DFT results

With PET-OMat-S (machine-learned potential), we obtain for NiFe2Co2 (I4mm) (remark: without LO-TO splitting) a highest Γ-point phonon frequency of 292 cm-1. Calculations on Mn2Ag2F7 (Imma) with r²SCAN yield a net spin moment of 0.82 Bohr magnetons per atom. With PBE, we obtain for Ni7PdSi8 (Pm) (-1% biaxial strain in the (010) plane) a unit-cell edge length a of 5.640 Å, a cell parameter along the b axis of 3.405 Å, a unit cell dimension c of 10.43 Å, a theoretical density of 6.150 g/cc, an average distance from each atom to its closest neighbor of 2.301 Å and a shortest center-to-vertex distance in the Si coordination polyhedron of 2.248 Å. Calculations on LuLaO3 (P3m1) with MACE-MPA-0 (machine-learned potential) yield an average volume per atom of 14.7 Å³ per atom. Calculations on BiLiBr4 (C2/m) with PBE+D3(BJ) yield an average volume per atom of 29.7 Å³ per atom. With PET-OMat-S (machine-learned potential), we obtain for AlCuCoTi (P4mm) a K_0 of 137 GPa. With r²SCAN, we obtain for Zn2MgTe3 (P3m1) (-0.8% biaxial strain in the (11-20) plane) a strain perpendicular to the (11-20) plane of 0.673 %. Calculations on CuLi3O3 (P4_2/mnm) with SevenNet-0 (machine-learned potential) yield a formation energy from the elements of -1.48 eV atom⁻¹. With PET-OMat-S (machine-learned potential), we obtain for SnCo6GeC2 (P4/mmm) an average volume per atom of 10.9 Å³ per atom. Calculations on brucite-type H2NiO2 (+1.5% biaxial strain in the (0001) plane) with LDA+U yield a net spin moment of 0.40 Bohr magnetons per atom. With PBE, we obtain for Nd2Zn3Tl3 (Pmmm) (-1.6% biaxial strain in the (010) plane) a net spin moment of 0.93 Bohr magnetons per atom. With PET-OMAD-S (machine-learned potential), we obtain for W2Ag (Fmmm) (+0.75% uniaxial strain along [100]) an average volume per atom of 16.0 Å³ per atom. Calculations on Ga2AlInO6 (R3) with revPBE yield a theoretical lowest direct bandgap of 2.586 eV. With PBE, we obtain for CuAgCo2 (P-6m2) a net spin moment of 0.87 Bohr magnetons per atom. With r²SCAN, we obtain for VBC (P-6m2) (on the lattice of MoBC) (remark: doubtful: it relaxed to a cell whose proportions differ from the given one's by over 8%) a DOS within ~0.2 eV of E_F of 0.493 states/eV per atom and an average Fermi velocity of 3.660 10⁵ m/s. With GFN1-xTB (tight binding), we obtain for GeSi5C6 (P3m1) (-3% biaxial strain in the (0001) plane) (remark: without LO-TO splitting) a highest Γ-point phonon frequency of 801 cm-1. Calculations on Al2PAs (P3m1) (+0.75% biaxial strain in the (0001) plane) with r²SCAN yield an average volume per atom of 21.9 Å³ per atom. With r²SCAN, we obtain for rock-salt BaSe a Hill-averaged Poisson ratio of 0.253, a longitudinal wave velocity of the polycrystalline aggregate of 3.762 km/s, an aggregate shear-wave velocity V_S of 2.163 km/s and a θ_D^el of 215.2 K. Calculations on InPt2P (Pmn2_1) (-1% uniaxial strain along [001]) with PET-OMAD-S (machine-learned potential) yield a total energy per atom referenced to zero strain of 0.616 meV atom⁻¹ and a uniaxial stress (tension positive) of -1.173 GPa. In experiments on unstrained AuTa3 (Pm-3n), the volume is 17.78 Å³/atom (diffraction). Calculations on A15 AuTa3 (-3% biaxial strain in the (110) plane) with EAM (force field) yield an average volume per atom of 18.5 Å³ per atom. With MACE-MPA-0 (machine-learned potential), we obtain for Ge2ZrTiO6 (I4mm) an average volume per atom of 14.2 Å³ per atom. Calculations on VTiO3 (R-3) with PBE yield a unit-cell edge length a of 5.053 Å, a unit cell dimension c of 14.06 Å, a theoretical density of 4.705 g/cc, an average distance from each atom to its closest neighbor of 1.962 Å, a shortest center-to-vertex distance in the V coordination polyhedron of 2.062 Å and a longest V–neighbour distance in the first coordination sphere of 2.064 Å. Calculations on LiAg2 (P-3m1) with optB88-vdW yield a K_0 of 60 GPa. Calculations on B2 RuTa (Pm-3m) with LDA yield a DOS within ~0.2 eV of E_F of 1.446 states/eV per atom and an average Fermi velocity of 3.259 10⁵ m/s.